Simulation summary

- Ta2ZnC (P63/mmc): r2SCAN meta-GGA D_calc 12.82 g/cm^3, energy relative to competing phases 76 meV/atom, cohesive energy 6.70 eV/atom, total density of states (TDOS) at EF 0.23 per eV per atom
- FeIrCl6 (P-31m): r2SCAN+U+rVV10 maximum local magnetic moment 3.99 μ_B, μ_0M_s 0.00 T, magnetic energy difference ΔE = E_other − EFM (lowest-energy other order) -5 meV per magnetic atom
- FeNbBr8 (Cmcm): r2SCAN+rVV10 maximum local magnetic moment 3.72 μ_B, μ_0M_s 0.00 T, magnetic energy difference ΔE = E_other − EFM (lowest-energy other order) -16 meV per magnetic atom
- NbMn2Ge2 (I4/mmm): r2SCAN meta-GGA formation energy -0.11 eV/atom
- BeGeF4 (P21): HSE06+D3 magnetization M 0.00 μB/atom
- C5H7S2Cl (P21/m): r2SCAN+D4 lowest optical phonon frequency at Γ 52 cm⁻¹, maximum zone-center phonon frequency with LO-TO splitting 3178 cm⁻¹
- KNbSe2 (P63/mmc): r2SCAN+rVV10 atomic volume 22.6 Å3/atom; vs experiment: volume = 22.34 Å³/atom (diffraction)
- PbMn2O6 (Fdd2): a learned potential, which relaxed it where DFT didn't V (MLIP-relaxed) 12.30 Å3/atom, MLIP formation energy of the MLIP-relaxed structure -1.387 eV/atom, MLIP hull distance at the MLIP-optimized geometry 179 meV/atom
- BiFe2F3 (C2): r2SCAN+U current spin polarization along the optimal direction 0.0 %, largest altermagnetic band splitting 0.00 eV, mean altermagnetic spin-splitting energy ⟨ΔE⟩ 0.000 eV, altermagnetic (AM) stabilisation energy ΔE = min(E_non-AM) − min(EAM) -10.3 meV per magnetic atom
- TlTaSe2 (P-6m2): r2SCAN meta-GGA formation energy -0.76 eV/atom
- Na3TaS4 (P-43n): HSE06 hybrid DFT theoretical smallest direct band-gap energy Eg,dir 3.46 eV
- Na2PdH4 (P4/mmm): r2SCAN meta-GGA r2SCAN-calculated ε_inf 4.95
- YInSnCl6 (Pna21): r2SCAN meta-GGA atomic volume 32.5 Å3/atom
- NaRhO2 (R-3m): DFT (PBE) shear modulus μ 65 GPa, tensile modulus 165 GPa
- Mg2Mn3Si5P10 (P1): r2SCAN meta-GGA (remark: the magnetic order is undecided) magnetization M 0.25 μB/atom
- Te (I4/mcm): DFT (PBE) formation energy 0.11 eV/atom; vs experiment: Te (amorphous): formation enthalpy = 2.7 kcal/mol (298 K, relative to crystalline Te)
- RbYSe2 (P63/mmc): r2SCAN+rVV10 atomic volume 30.2 Å3/atom
- SrV2Cl6 (P-31m): r2SCAN+U D_calc 2.93 g/cm^3, energy relative to competing phases 24 meV/atom
- Ba2OSe (P4/nmm): r2SCAN+rVV10 D_calc 5.28 g/cm^3, energy relative to competing phases 29 meV/atom, cohesive energy 5.08 eV/atom
- TlMnF6 (P-1): r2SCAN+U atomic volume 13.9 Å3/atom
- Ba5Pb11F32 (I4/mmm): PBE0 atomic volume 18.2 Å3/atom
- Pb2CuF6 (Cmcm): r2SCAN meta-GGA formation energy -2.28 eV/atom
- Lu2SbO3Br3 (C2/m): r2SCAN+D4 D_calc 7.02 g/cm^3, energy relative to competing phases 36 meV/atom
- Cu2(CO3)Br2 (C2), element: Cu: PBEsol+U+V mean U_LR 8.61 eV, linear-response inter-site V averaged over the ligands 0.71 eV, d character of the VBM (PBEsol+U+V) 3 %